DFT results

HfZrCrN3 (space group P3m1, No. 156), ε = +1.5% along [1-100], all other strain components zero | PBEsol | near-Fermi-level density of states (DOS, window half-width ≈ 0.4 eV) 0.316 states/eV per atom | highest spin moment of any atom 1.963 μB | energy relative to the unstrained structure 3.557 meV atom⁻¹ | axial stress under uniaxial loading (tensile positive) 7.425 GPa
ordered Hf0.25Ti0.75Si (space group P21/m, No. 11) | TPSS | near-Fermi-level density of states (DOS, window half-width ≈ 0.4 eV) 0.378 states/eV per atom
LaSb2 (space group Cmce), on the lattice of LaBi2 | PBEsol (remark: doubtful) | near-Fermi-level density of states (DOS, window half-width ≈ 0.4 eV) 0.460 states/eV per atom
Li6SiWS8 (space group P-42m, No. 111) | PBEsol | near-Fermi-level density of states (DOS, window half-width ≈ 0.4 eV) 0.427 states/eV per atom
GaB2Sb2P (space group Amm2) | rVV10 | near-Fermi-level density of states (DOS, window half-width ≈ 0.4 eV) 0.298 states/eV per atom
TaSi7C8 (space group P3m1, No. 156) | PBE | near-Fermi-level density of states (DOS, window half-width ≈ 0.4 eV) 0.118 states/eV per atom
LiSr3IrO6 (space group R-3c, No. 167) | PBEsol | near-Fermi-level density of states (DOS, window half-width ≈ 0.4 eV) 0.401 states/eV per atom | degree of spin polarisation around EF -47.42 % | highest spin moment of any atom 1.066 μB
cubic cobalt diselenide | r2SCAN | near-Fermi-level density of states (DOS, window half-width ≈ 0.4 eV) 0.712 states/eV per atom
NbW2MoSe8 (space group Imm2, No. 44), P = 4.5 GPa | PBE+D3(BJ) (remark: doubtful) | near-Fermi-level density of states (DOS, window half-width ≈ 0.4 eV) 0.270 states/eV per atom
Ti2SSe2Te (space group P3m1) | r2SCAN | near-Fermi-level density of states (DOS, window half-width ≈ 0.4 eV) 0.445 states/eV per atom
tungsten disulfide (WS2) (space group Fd-3m, No. 227) | WC | near-Fermi-level density of states (DOS, window half-width ≈ 0.4 eV) 0.463 states/eV per atom
Pt3Al7 (space group Im-3m, No. 229), -3% (110) biaxial strain | LDA | near-Fermi-level density of states (DOS, window half-width ≈ 0.4 eV) 0.250 states/eV per atom | avg. in-plane stress (+ = tension) -7.407 GPa
Sn8C7Ge (space group P3m1) | LDA (remark: doubtful) | near-Fermi-level density of states (DOS, window half-width ≈ 0.4 eV) 0.121 states/eV per atom
Fe7Pt4Ni3 (space group Pm, No. 6) | PBE | near-Fermi-level density of states (DOS, window half-width ≈ 0.4 eV) 0.693 states/eV per atom | degree of spin polarisation around EF -41.14 % | highest spin moment of any atom 2.806 μB
TaSiCSn (space group P3m1) | RPBE | near-Fermi-level density of states (DOS, window half-width ≈ 0.4 eV) 0.704 states/eV per atom
Mo5B6 (space group Cmmm, No. 65), -1.5% (001) biaxial strain | r2SCAN | near-Fermi-level density of states (DOS, window half-width ≈ 0.4 eV) 0.378 states/eV per atom
MoFeNi2P2 (space group Amm2, No. 38), +2% (001) biaxial strain | PBE | near-Fermi-level density of states (DOS, window half-width ≈ 0.4 eV) 0.625 states/eV per atom | degree of spin polarisation around EF -31.55 % | highest spin moment of any atom 2.125 μB
chromium disulfide (CrS2) (space group Fd-3m, No. 227), Fd-3m symmetry before optimization | LDA | near-Fermi-level density of states (DOS, window half-width ≈ 0.4 eV) 0.681 states/eV per atom | degree of spin polarisation around EF 74.05 % | highest spin moment of any atom 2.376 μB | energy relative to the 1T phase 36.44 meV atom⁻¹
Sr2Hg2CTe (space group P-6, No. 174) | PBE+D4 | near-Fermi-level density of states (DOS, window half-width ≈ 0.4 eV) 0.288 states/eV per atom
L10 NiPt (space group P4/mmm, No. 123), AFM, alternating (001) planes | PBE (remark: doubtful) | near-Fermi-level density of states (DOS, window half-width ≈ 0.4 eV) 1.747 states/eV per atom
Ru4RhCoAl6 (space group P4mm, No. 99) | PBEsol | near-Fermi-level density of states (DOS, window half-width ≈ 0.4 eV) 0.552 states/eV per atom
CoPd3Cu2Sn6 (space group P-3m1, No. 164), ε_[0001] = -2%, uniaxial | r2SCAN (remark: doubtful: the average over energy may be far from the value at the Fermi level itself, and can even change the other way) | near-Fermi-level density of states (DOS, window half-width ≈ 0.4 eV) 0.478 states/eV per atom
Ru4Pt2NiAl7 (space group P4mm), -2.4% uniaxial strain along [110], other dimensions held | r2SCAN | near-Fermi-level density of states (DOS, window half-width ≈ 0.4 eV) 0.409 states/eV per atom | axial stress under uniaxial loading (tensile positive) -9.713 GPa
Hf3SnSe8 (space group C2/m, No. 12) | LDA | near-Fermi-level density of states (DOS, window half-width ≈ 0.4 eV) 0.264 states/eV per atom
β-cobalt, AFM, alternating (111) planes | PW91 | near-Fermi-level density of states (DOS, window half-width ≈ 0.4 eV) 2.302 states/eV per atom | highest spin moment of any atom 0.000 μB [measured: Co (cubic close-packed (fcc), nanocrystalline, Fm-3m): ordered moment = 1.8 μB (film, 21.6 nm, for Co, 300 K, SQUID magnetometry)]
La-123 (Ba2LaCu3O7) (space group Pmmm, No. 47), ε = -3% along [001], all other strain components zero | optB88-vdW (remark: doubtful) | near-Fermi-level density of states (DOS, window half-width ≈ 0.4 eV) 0.386 states/eV per atom
GeC (space group Pm) | r2SCAN | near-Fermi-level density of states (DOS, window half-width ≈ 0.4 eV) 0.197 states/eV per atom
HfTiTaN3 (space group P-3m1, No. 164), P-3m1 configuration, 33% heteroatomic pairs | optB88-vdW | near-Fermi-level density of states (DOS, window half-width ≈ 0.4 eV) 0.381 states/eV per atom
RuNi3Si8 (space group Cmmm, No. 65) | SCAN | near-Fermi-level density of states (DOS, window half-width ≈ 0.4 eV) 0.227 states/eV per atom
phosphorus (P) (space group Cmce, No. 64) | PBE+D3(BJ) | near-Fermi-level density of states (DOS, window half-width ≈ 0.4 eV) 0.076 states/eV per atom
HfTa2C3 (space group P21/m, No. 11) | PBEsol | near-Fermi-level density of states (DOS, window half-width ≈ 0.4 eV) 0.273 states/eV per atom | E − E(P2/m ordering) -9.332 meV atom⁻¹
dicobalt phosphide (Co2P) (space group Pnma, No. 62), ε_[001] = -0.75%, uniaxial | PBEsol (remark: doubtful) | near-Fermi-level density of states (DOS, window half-width ≈ 0.4 eV) 0.935 states/eV per atom